Calculated properties

vdW-DF2 predicts that C<sub>2</sub>H<sub>6</sub>Hg (P2<sub>1</sub>/c) (remark: doubtful) has a harmonic average of the effective mass of holes over crystal directions of 2.300 m₀. GGA-PBEsol predicts that Ru<sub>2</sub>NiAl<sub>2</sub> (I4mm) (+2.4% uniaxial strain along [001]) has a N(E) within ~0.2 eV of E<sub>F</sub> of 1.129 states/eV per atom, a strain energy of 3.455 meV per atom and a uniaxial normal stress (compression negative) of 3.401 GPa. SevenNet-0 (machine-learned potential) gives NbCu<sub>7</sub> (Fm-3m) a volume of 13.1 Å³/atom. PET-OMAD-S (machine-learned potential) gives In<sub>2</sub>Ga<sub>4</sub>AlAs<sub>7</sub> (R3m) a lowest optical phonon frequency at Γ (imaginary shown as negative) of 27.14 cm-1. GGA-PBEsol predicts that AgCd<sub>2</sub>AlS<sub>4</sub> (C2) has a volume of 22.7 Å³/atom. MACE-MPA-0 (machine-learned potential) gives BaSrTi2O6 (Imm2) a volume of 12.9 Å³/atom. r²SCAN predicts that Sc<sub>5</sub>Bi<sub>4</sub>Se (I4/m) has a volume of 25.9 Å³/atom. TM gives NiRhPdGa (F-43m) (+2% biaxial strain in the (001) plane, other dimensions held) a magnetic moment per atom of 0.25 Bohr magnetons per atom. PET-MAD-S 1.6 (machine-learned potential) predicts that ordered Nb<sub>3</sub>As<sub>0.75</sub>P<sub>0.25</sub> (Fm-3) has a volume of 16.7 Å³/atom. PBE0-1/3 gives In<sub>2</sub>Al<sub>5</sub>As<sub>4</sub>P<sub>3</sub> (R3m) a computed minimum direct energy gap of 3.039 eV. PET-OMat-S+D3(BJ) (machine-learned potential) predicts that C4Cl3CoO4Pb (R3) (remark: without LO-TO splitting) has a highest Γ-point phonon frequency of 2112 cm-1. MACE-MPA-0 (machine-learned potential) gives ZrMoN<sub>2</sub> (R-3m) a Voigt–Reuss–Hill shear modulus of 69.41 GPa, an isotropic Young's modulus in the Voigt–Reuss–Hill (VRH) scheme of 188.8 GPa, an elastic stiffness constant C<sub>11</sub> of 322.4 GPa, an elastic stiffness constant C<sub>12</sub> of 179.4 GPa, an elastic stiffness constant C<sub>13</sub> of 187.9 GPa and an elastic stiffness constant C<sub>33</sub> of 272.7 GPa. HSE06+D3(BJ) gives Sn<sub>4</sub>S<sub>4</sub>SeTe<sub>3</sub> (P3m1) (remark: doubtful: it includes the strain energy of another functional's geometry) a ΔE<sub>f</sub> of -0.32 eV/atom. SevenNet-l3i5 (machine-learned potential) gives MnCu<sub>14</sub>Sn (P4/mmm) an elastic stiffness constant C<sub>44</sub> of 54.49 GPa, a Poisson's ratio (Hill) of 0.383, a polycrystalline longitudinal sound velocity of 4.609 km s⁻¹, a transverse sound velocity v<sub>t</sub> of the polycrystalline aggregate of 2.008 km s⁻¹ and an elastic-constant Debye temperature T<sub>D</sub> of 289.6 K. r²SCAN predicts that Ni<sub>3</sub>Ag<sub>6</sub>Sn<sub>2</sub>Bi (P3m1) has a N(E) within ~0.4 eV of E<sub>F</sub> of 0.414 states/eV per atom. GGA-PBEsol predicts that Ba<sub>4</sub>PbO<sub>5</sub> (I4/m) has a bulk modulus B<sub>0</sub> of 81 GPa. GGA-PBEsol gives Ti<sub>3</sub>Nb<sub>3</sub>Pd<sub>2</sub> (R32) a computed band gap E<sub>g</sub> of 0.00 eV. MACE-MPA-0 (machine-learned potential) predicts that NbNi5 (C2/m) (remark: without LO-TO splitting) has a highest Γ-point phonon frequency of 237 cm-1. EAM (force field) gives TiCoPtAl (F-43m) (+2.4% uniaxial strain along [001], other dimensions held) a strain energy of 2.135 meV per atom and a uniaxial normal stress (compression negative) of 1.937 GPa. rVV10 gives C<sub>9</sub>H<sub>5</sub>N (P-1) a volume of 10.8 Å³/atom. Experimentally, it has a volume of 11.57 Å³/atom (173 K, diffraction). MACE-MPA-0 (machine-learned potential) gives CrCoPt<sub>2</sub> (P4/mmm) (+1.5% biaxial strain in the (001) plane) a volume of 14.2 Å³/atom. In the lab, unstrained CrCoPt2 (P4/mmm) shows a volume of 13.66 Å³/atom (diffraction). GGA-PBEsol gives Sr<sub>2</sub>PtCd (R3m) a lowest optical phonon frequency at Γ (imaginary shown as negative) of 64.11 cm-1. TM gives La<sub>2</sub>SbSe (Fd-3m) (remark: doubtful: it includes the strain energy of another functional's geometry) an energy relative to the P4/mmm ordering of -14.93 meV per atom. HSE gives BaAuZn<sub>2</sub>Ga (I4mm) a lowest optical phonon frequency at Γ (imaginary shown as negative) of 54.71 cm-1. GGA-PBEsol predicts that KNaBeGeBr<sub>6</sub> (R3) (on the lattice of KNaBeGeCl6) has a computed minimum direct energy gap of 3.240 eV. PET-OMat-S (machine-learned potential) gives RhAl5 (P4/mmm) a ΔE<sub>f</sub> of -0.34 eV/atom. r²SCAN predicts that MoWSi<sub>2</sub>C<sub>4</sub> (P3m1) has a N(E) within ~0.2 eV of E<sub>F</sub> of 0.420 states/eV per atom. LDA gives Ti3Fe2Pd (P4/mmm) a N(E) within ~0.2 eV of E<sub>F</sub> of 0.667 states/eV per atom. rSCAN gives CuAlS<sub>2</sub> (copper aluminum disulfide) (Pmn2<sub>1</sub>) (remark: doubtful: it includes the strain energy of another functional's geometry) an energy relative to the I-42d ordering of 102.2 meV per atom. HSE06+D3(BJ) gives C<sub>2</sub>H<sub>6</sub>O<sub>2</sub> (P2<sub>1</sub>2<sub>1</sub>2<sub>1</sub>) a computed minimum direct energy gap of 7.485 eV and a harmonic average of the effective mass of holes over crystal directions of 5.384 m₀. TM gives BeAs<sub>2</sub> (C2/c) an electron effective mass of 0.19 m₀. AM05 gives ZnHg6Te7 (R3m) a ΔE<sub>f</sub> of -0.21 eV/atom.